We ran AM05 on Bi3Sb3WO12 in R3 and found that its effective mass of electrons is 0.88 mₑ.
When MgCd2S3 in P6_3mc, no. 186 is calculated with PET-MAD-S 1.6 (machine-learned potential), the directionally averaged lattice thermal conductivity κL at 300 K is 9.526 W m⁻¹ K⁻¹, the phonon thermal conductivity κph in the plane normal to c at 300 K is 10.44 W m⁻¹ K⁻¹, the c-axis lattice thermal conductivity at 300 K is 7.694 W m⁻¹ K⁻¹ and the average lattice thermal conductivity of the isotopically pure crystal at 300 K is 9.873 W m⁻¹ K⁻¹.
We ran r²SCAN+D3(BJ) on 3R-NbSe2 in R3m, no. 160 and found that its calculated bandgap energy is 0.00 eV. When NbSe2 (2H, P63/mmc) is measured, the band gap is 0 eV (a metal, no gap).
We ran PBEsol on ordered Rb0.5K0.5ZnSb in P-3m1, no. 164 and found that its orientationally averaged effective hole mass (harmonic average) is 0.089 mₑ, its G_Hill is 19.92 GPa, its Hill Young's modulus EH is 48.60 GPa, its C11 is 87.76 GPa and its C12 is 27.40 GPa.
When RuSi in Pnma, no. 62 is calculated with r²SCAN-L, the formation energy from the elements is -0.48 eV per atom. Experimentally, RuSi (phase not stated) has a formation enthalpy of -84.5 kJ/mol (298 K).
When CsVBr6 in C2/m is calculated with r²SCAN (remark: doubtful), the orientationally averaged effective hole mass (harmonic average) is 2.123 mₑ.
When AgKH2 in C2/m, no. 12 is calculated with AM05, the calculated bandgap energy is 1.61 eV.
When HgLiCsF6 in P3m1, no. 156 is calculated with r²SCAN+rVV10, the calculated bandgap energy is 0.00 eV.
We ran r²SCAN on V3HfSi2C6 in P3m1, no. 156 and found that its crystallographic density Dx is 5.412 g/cm3, its mean nearest-neighbour (NN) spacing is 1.925 Å, its cell length a is 3.192 Å, its c lattice constant is 15.98 Å and its mean bond length between the V site and its 4 nearest neighbours is 1.955 Å.
We ran PBEsol on ordered Rb0.5Li0.5Br in Immm, no. 71 (P = 4.5 GPa) and found that its calculated Eg^dir is 4.295 eV.
When TlK2Cl3 in Immm, no. 71 (+1.5% biaxial strain parallel to (100), zero out-of-plane strain) is calculated with HSE06, the minimum optical phonon frequency ω_min at the Γ point (imaginary modes negative) is 38.60 cm⁻¹.
We ran r²SCAN+SOC on blue gold (In2Au) (uniaxial [111] strain of -0.8%) and found that its mean atomic volume is 23.4 A^3/atom. Experimentally, unstrained In2Au (Fm-3m) has a volume of 22.91 Å³/atom (diffraction).
We ran HSE06 on ordered CdS0.25Se0.75 in Pm, no. 6 (under biaxial strain of -1.6% in the (001) plane) and found that its mean atomic volume is 27.7 A^3/atom.
We ran PBEsol on PtGdMgGe2 in I-4m2, no. 119 and found that its crystallographic density Dx is 9.366 g/cm3, its mean nearest-neighbour (NN) spacing is 2.620 Å, its cell length a is 4.085 Å, its c lattice constant is 11.09 Å and its mean bond length between the Gd site and its 16 nearest neighbours is 3.287 Å.
We ran EAM (force field) on AgPtW in P4/nmm, no. 129 (under biaxial strain of -2.4% in the (001) plane) and found that its minimum optical phonon frequency ω_min at the Γ point (imaginary modes negative) is 44.82 cm⁻¹.
When YSbO4 in Cmmm, no. 65 is calculated with PBEsol, the effective mass of electrons is 0.31 mₑ.
We ran BEEF-vdW on H2Hg2O3 in P-3m1, no. 164 (in the unit cell of H2Cd2O3) and found that its minimum optical phonon frequency ω_min at the Γ point (imaginary modes negative) is -174.8 cm⁻¹.
When NaGeNO in Pmmn, no. 59 is calculated with r²SCAN, the crystallographic density Dx is 5.117 g/cm3, the mean nearest-neighbour (NN) spacing is 2.013 Å, the cell length a is 2.896 Å, the b is 4.309 Å, the c lattice constant is 6.533 Å and the mean bond length between the Na site and its 6 nearest neighbours is 2.355 Å.
We ran r²SCAN on Ga4Mn in Im-3m, no. 229 (+2% biaxial strain parallel to (111), zero out-of-plane strain) and found that its electronic density of states near the Fermi level (within about 0.4 eV) is 0.258 states/eV per atom, its highest Γ-point phonon frequency of the simulation cell is 332.9 cm⁻¹, its maximum local spin moment is 2.162 Bohr magnetons, its strain energy per atom is 9.104 meV per atom and its average in-plane normal stress (+ tensile, − compressive) is 3.992 GPa. Experiment gives unstrained Ga4Mn (cubic PtHg4 type, Im-3m) an ordered moment of 0.8 μB (for Mn, 1.5 K, neutron powder diffraction).
We ran r²SCAN on CdZnGeSe4 in I-4, no. 82 and found that its crystallographic density Dx is 5.057 g/cm3, its mean nearest-neighbour (NN) spacing is 2.424 Å, its cell length a is 5.958 Å, its c lattice constant is 10.48 Å, its avg. distance from Cd to its 4 NNs is 2.657 Å and its avg. distance from Zn to its 4 NNs is 2.460 Å.
When PbPd2Mn in Fm-3m, no. 225 (under biaxial strain of +1.2% in the (001) plane) is calculated with PBEsol+DMFT, the largest paramagnetic-state d-shell local moment at long times is 4.027 Bohr magnetons and the maximum short-time (τ = 0) d-shell moment is 4.098 Bohr magnetons.
When BeCaBaSb2 in Cmc2_1, no. 36 (under biaxial strain of +1.6% in the (100) plane) is calculated with HSE06, the calculated bandgap energy is 0.71 eV.
When HfZrNb2Ge2 in I4mm is calculated with HSE06, the electronic density of states near the Fermi level (within about 0.2 eV) is 0.384 states/eV per atom.
We ran AM05 on In2MgGeN4 in I-42m, no. 121 and found that its effective mass of electrons is 0.11 mₑ.